Crystal & Symmetry & System & Method & Remark & Highest Γ-point phonon frequency [1/cm] & measured \\
\hline
CdZn$_{4}$STe$_{4}$ & I$\bar{4}$, tetragonal & - & MACE-MPA-0 (machine-learned potential) & without LO-TO splitting & 253 & - \\
Cu$_{2}$SiS$_{2}$Te & Imm2, orthorhombic & at 4 GPa & DFT (PBEsol) & without LO-TO splitting & 536 & - \\
InPO$_{4}$ & I$\bar{4}$, tetragonal & - & hybrid DFT (HSE06) & without LO-TO splitting & 1059 & - \\
Zn$_{6}$S$_{5}$O & Pm, monoclinic & - & DFT (PBEsol) & without LO-TO splitting & 447 & - \\
LaSF & P4/nmm & - & DFT (r2SCAN) & without LO-TO splitting & 340 & - \\
BiSbTe$_{5}$ & Cm, monoclinic & -1% uniaxial strain along [010] & rVV10 & without LO-TO splitting & 158 & - \\
BaTe3 & C2/m & - & PET-OMat-S (machine-learned potential) & without LO-TO splitting & 117 & - \\
Na2TeI6 & P-31m & on the lattice of Ag2TeI6 & rVV10 & without LO-TO splitting & 181 & - \\
In$_{2}$GeCl$_{2}$Br$_{2}$ & Immm, orthorhombic & - & rVV10 & without LO-TO splitting & 206 & - \\
HfSn2PtS8 & C2/m & -3% biaxial strain in the (100) plane & DFT (PBEsol) & without LO-TO splitting & 336 & - \\
MgRh$_{5}$ & R32, rhombohedral & at 3 GPa & PET-OMAD-S (machine-learned potential) & without LO-TO splitting & 340 & - \\
ZnHgS2 & Pmn21 & - & hybrid DFT (HSE06) & without LO-TO splitting & 328 & - \\
Sr$_{4}$Te$_{3}$ & R$\bar{3}$m, rhombohedral & -2% uniaxial strain along [11-20] & PET-MAD-S 1.6 (machine-learned potential) & without LO-TO splitting & 159 & - \\
ZrPdIn & P6$_{3}$/mmc, hexagonal & - & SevenNet-l3i5 (machine-learned potential) & without LO-TO splitting & 230 & - \\
CsLiZnF$_{6}$ & P312, trigonal & +1.5% shear strain between [11-20] and [1-100] & PET-OMat-S (machine-learned potential) & without LO-TO splitting & 439 & - \\
Al$_{6}$P$_{2}$AsSb$_{3}$ & P3m1, trigonal & -1.5% biaxial strain in the (11-20) plane & DFT (r2SCAN) & without LO-TO splitting & 451 & - \\
scheelite-type YVO4 & I41/a & - & PET-OMAD-S (machine-learned potential) & without LO-TO splitting & 818 & highest zone-centre phonon 829.4 cm⁻¹ (Raman scattering) \\
HfRuPdGa & I$\bar{4}$m2, tetragonal & - & DFT (PBEsol) & without LO-TO splitting & 195 & - \\
S & P3$_{2}$21, trigonal & +0.75% uniaxial strain along [0001] & r²SCAN+D3(BJ) & without LO-TO splitting & 505 & unstrained S (orthorhombic (rhombic), Fddd): highest zone-centre phonon 477 cm⁻¹ (100 K, Raman-active Ag internal mode, Raman scattering) \\
MgSiO$_{3}$ & C2/m, monoclinic & - & DFT (PBEsol) & without LO-TO splitting & 1025 & MgSiO3 (R-3): highest zone-centre phonon 802 cm⁻¹ (powder, 293 K, Raman spectroscopy) \\
NbNi$_{2}$Si$_{2}$ & I4/mmm, tetragonal & - & HISS & without LO-TO splitting & 564 & - \\
PdSe$_{2}$ & Pa$\bar{3}$, cubic & - & PET-OMAD-S (machine-learned potential) & without LO-TO splitting & 191 & PdSe2 (orthorhombic puckered pentagonal layered, Pbca): highest zone-centre phonon 271.5 cm⁻¹ (300 K, Raman) \\
CaZn$_{7}$O$_{8}$ & P3m1, trigonal & - & rigid-ion Morse (force field) & without LO-TO splitting & 686 & - \\
BaSrBiSbO$_{6}$ & R3, rhombohedral & - & DFT (PBEsol) & without LO-TO splitting & 652 & - \\